First-principles data

Task: estimate the PET-OMAD-S (machine-learned potential) result for Al1 Pb1 Pt1 (F-43m).
Answer: lowest optical phonon at the zone centre (negative if imaginary) 134.0 cm⁻¹

Q: What does r2SCAN+D3(BJ)-ATM give for RbPtO6Br (P312)?
A: The lowest optical phonon at the zone centre (negative if imaginary) is 70.13 cm⁻¹, the mean electronic relative permittivity is 4.563 and the long-wavelength refractive index (mean over directions) is 2.136.

Q: What does DFT-r2SCAN give for indium(III) sulfide (In2S3) (R-3c) (under biaxial strain of +0.5% in the (10-10) plane)?
A: The lowest optical phonon at the zone centre (negative if imaginary) is 64.48 cm⁻¹.

Q: What does DFT-HSE06 give for Cd1 Mg1 S1 Se1 (P63mc)?
A: The lowest optical phonon at the zone centre (negative if imaginary) is 31.57 cm⁻¹.

Task: estimate the vdW-DF result for As1 Au1 Ba2 (Fm-3m).
Answer: lowest optical phonon at the zone centre (negative if imaginary) 64.24 cm⁻¹

Task: estimate the rVV10 result for Br1 Cl1 Ge1 (C2/m) (pressure: 4 GPa).
Answer: lowest optical phonon at the zone centre (negative if imaginary) 50.73 cm⁻¹

Q: What does DFT (LDA) give for Pb5SSeTe3 (R3m)?
A: The lowest optical phonon at the zone centre (negative if imaginary) is 22.07 cm⁻¹.

Q: What does DFT-PBEsol give for Li1 Mo1 Ti1 Zr1 (F-43m)?
A: The lowest optical phonon at the zone centre (negative if imaginary) is 176.8 cm⁻¹, the electron-phonon coupling constant λ is 0.466 and the electrons' mean free path at 300 K is 4.885 nm.

Q: What does DFT-PBEsol give for La1 Rh1 Si2 (R-3m)?
A: The lowest optical phonon at the zone centre (negative if imaginary) is 128.5 cm⁻¹, the resistivity from phonons at 300 K (in the basal plane) is 26.39 μΩ cm, the resistivity from phonons at 300 K (along c) is 48.44 μΩ cm, the electron-phonon coupling constant λ is 0.356 and the electrons' mean free path at 300 K is 6.887 nm.

Q: What does DFT-PBEsol give for Ga4Sn (C2/m)?
A: The lowest optical phonon at the zone centre (negative if imaginary) is 57.26 cm⁻¹.

Q: What does DFT (LDA) give for Cd4 S1 Te3 (Amm2)?
A: The lowest optical phonon at the zone centre (negative if imaginary) is 25.44 cm⁻¹.

Q: What does DFT-r2SCAN give for cadmium silicon phosphide (CdSiP2) (I-42d) (pressure: 0.5 GPa)?
A: The lowest optical phonon at the zone centre (negative if imaginary) is 69.28 cm⁻¹, the mean lattice thermal conductivity at 300 K is 13.32 W/(m K), the lattice thermal conductivity across the c axis at 300 K is 13.71 W/(m K), the lattice thermal conductivity along the c axis at 300 K is 12.55 W/(m K) and the mean lattice thermal conductivity at 300 K with a single isotope of each element is 13.74 W/(m K).
In the lab, CdSiP2 (I-42d) at ambient pressure shows a thermal conductivity of 13.6 W/(m K) (295 K). In the lab, CdSiP2 (chalcopyrite, I-42d) at ambient pressure shows a thermal conductivity of 13.6 W/(m K) (single crystal).

Q: What does DFT-r2SCAN give for NiSi2 (Fm-3m) (-2.25% biaxial strain in the (110) plane)?
A: The lowest optical phonon at the zone centre (negative if imaginary) is 311.3 cm⁻¹, the electron-phonon coupling constant λ is 0.270 and the electrons' mean free path at 300 K is 14.75 nm.

Task: estimate the PET-OMat-S (machine-learned potential) result for La2 Ni1 Zn1 (Fm-3m).
Answer: lowest optical phonon at the zone centre (negative if imaginary) 34.76 cm⁻¹

Q: What does DFT-PBEsol give for Cl6 K1 Li1 Pd1 (P312) (under biaxial strain of -1.6% in the (11-20) plane)?
A: The lowest optical phonon at the zone centre (negative if imaginary) is 36.12 cm⁻¹, the mean electronic relative permittivity is 3.644 and the long-wavelength refractive index (mean over directions) is 1.909.

Task: estimate the DFT-r2SCAN result for Al3 Ga1 N4 (R-3m) (uniaxial strain ∥ [1-100]: +1.5%).
Answer: lowest optical phonon at the zone centre (negative if imaginary) 149.5 cm⁻¹, mean lattice thermal conductivity at 300 K 18.37 W/(m K), lattice thermal conductivity across the c axis at 300 K 21.70 W/(m K), lattice thermal conductivity along the c axis at 300 K 11.71 W/(m K) and mean lattice thermal conductivity at 300 K with a single isotope of each element 18.48 W/(m K)

Task: estimate the B1WC result for Bi1 Mg1 Rb1 (P4/nmm) (under biaxial strain of -1.5% in the (110) plane).
Answer: lowest optical phonon at the zone centre (negative if imaginary) 53.23 cm⁻¹

Q: What does DFT-PBEsol give for Rb1 S2 Tl3 (P-4m2) (pressure: 0.5 GPa)?
A: The lowest optical phonon at the zone centre (negative if imaginary) is -77.58 cm⁻¹.

Q: What does DFT-r2SCAN give for La1 Lu3 O6 (Pmn21)?
A: The lowest optical phonon at the zone centre (negative if imaginary) is 48.34 cm⁻¹, the mean electronic relative permittivity is 4.572 and the long-wavelength refractive index (mean over directions) is 2.138.

Q: What does DFT-r2SCAN give for Ag1 O3 Se1 (P21/m) (under biaxial strain of +3% in the (001) plane)?
A: The lowest optical phonon at the zone centre (negative if imaginary) is -231.0 cm⁻¹.

Task: estimate the DFT-r2SCAN result for Si4 Ti3 Zr1 (Cm) (uniaxial strain ∥ [100]: +2%).
Answer: lowest optical phonon at the zone centre (negative if imaginary) 165.3 cm⁻¹

Q: What does MACE-MPA-0 (machine-learned potential) give for As3 Ga1 In3 Sb1 (Pmm2) (lattice parameters set to In3GaP3Sb values)?
A: The lowest optical phonon at the zone centre (negative if imaginary) is 30.72 cm⁻¹.

Q: What does DFT-r2SCAN give for Hg4 Mg1 S1 Te4 (I-4m2) (under biaxial strain of +1.5% in the (001) plane)?
A: The lowest optical phonon at the zone centre (negative if imaginary) is 11.63 cm⁻¹.

Task: estimate the DFT-HSE06 result for Al1 Cd1 Ir1 Rh1 (F-43m).
Answer: lowest optical phonon at the zone centre (negative if imaginary) 163.9 cm⁻¹